crystal, space group, system, functional, remark, result, experiment
BaCuO2, Cmmm, -, r²SCAN+rVV10, doubtful: it includes the strain energy of another functional's geometry, formation energy -1.84 eV per atom, -
Heusler CrFe2Al, -, -, MACE-MPA-0 (machine-learned potential), -, volume 11.8 Å³ per atom, -
CuIn4, I4/mmm, +3% axial strain along [100] at fixed cross-section, DFT (PBE), -, "density of states within about 0.2 eV of the Fermi level 0.413 states/eV per atom; energy relative to the unstrained cell 3.901 meV/atom; uniaxial stress, positive in tension 1.690 GPa", -
In2GaAlN4, P3m1, +1% biaxial (0001) strain at constant perpendicular cell length, GFN1-xTB (tight binding), -, "energy relative to the unstrained cell 1.625 meV/atom; mean in-plane stress, positive in tension 1.872 GPa", -
GaAl2Sb2As, Imm2, -, DFT-LDA, -, volume 26.4 Å³ per atom, -
ordered AlSe0.5S0.5, P-6m2, -, PET-OMAD-S+D3(BJ) (machine-learned potential), -, lowest optical phonon at the zone centre (negative if imaginary) -92.51 cm⁻¹, -
TiNbSiGe, Pmm2, +2% equibiaxial strain in (001), DFT (PBE), -, volume 16.5 Å³ per atom, -
TaSiC2, P3m1, "P3m1 site ordering, fraction of unlike pairs = 38%", RPBE, doubtful: it includes the strain energy of another functional's geometry, formation energy 0.02 eV per atom, -
LiZnPSe4, I-4, -, PET-MAD-S 1.6 (machine-learned potential), without LO-TO splitting, highest zone-center phonon 424 cm⁻¹, -
Bi7As3, Cm, -3% biaxial strain in the (010) plane, DFT (PBE), doubtful, density of states within about 0.2 eV of the Fermi level 0.160 states/eV per atom, -
ordered In0.5Ga0.5P, P3m1, -4.5% equibiaxial strain in (0001), r2SCAN meta-GGA, -, lowest optical phonon at the zone centre (negative if imaginary) 44.12 cm⁻¹, -
AuAg2Sn, Pmm2, +0.8% equibiaxial strain in (010), PET-OMAD-S (machine-learned potential), -, "energy relative to the unstrained cell 0.649 meV/atom; mean in-plane stress, positive in tension 0.640 GPa", -
ordered Zr0.25Ti0.75Si, Pm, sheared by +1.8% between the [100] and [010] axes, MACE-MPA-0 (machine-learned potential), -, energy relative to the unstrained cell 1.286 meV/atom; shear stress 1.470 GPa, -
In3GaP2As2, Amm2, under 2 GPa pressure, GW (G₀W₀@PBEsol), -, calculated band gap 0.79 eV, -
Nb3ReS4Se4, P3m1, under 4 GPa pressure, PBE+D3(BJ), -, lattice constant a 3.285 Å; lattice constant c 23.41 Å; density 6.901 g/cm³; mean distance to the nearest neighbour 2.480 Å; mean distance from the Nb site to its 6 nearest neighbours 2.505 Å, -
Mn2CoO3, P-3m1, -, r2SCAN meta-GGA, -, magnetic moment 2.04 μB per atom, -
Ga3PAsBi, Imm2, -, DFT-LDA, without LO-TO splitting, highest zone-center phonon 332 cm⁻¹, -
KSrCO3F, P-6m2, +2% equibiaxial strain in (0001), DFT (PBE), -, calculated smallest direct gap 3.996 eV, "unstrained KSrCO3F (P-6m2): optical gap = 6.36 eV (single crystal, UV transmission cut-off wavelength)"
Cs4TiSnCl12, P4/mmm, under 0.5 GPa pressure, CHGNet 0.3.0 (machine-learned potential), -, volume 32.1 Å³ per atom, -
Au4PbBi, F-43m, +1.6% biaxial (001) strain at constant perpendicular cell length, DFT (PBEsol), -, density of states within about 0.2 eV of the Fermi level 0.379 states/eV per atom, -
ordered Zr0.5Ti0.5Te2, -, "two-dimensional (2D) nanosheet, -3% in-plane biaxial strain", DFT (PBEsol), -, work function 4.77 eV, -
Mn2CoCuSb2, R3m, -, DFT (PBEsol), -, magnetic moment 1.33 μB per atom, -
CsBa2PBr2, P-6m2, -, LAK, -, volume 40.8 Å³ per atom, -
Tl2CdSe2O6, R-3m, constrained to the K2CdSe2O6 lattice, PBE0@PBE, -, calculated smallest direct gap 4.811 eV, -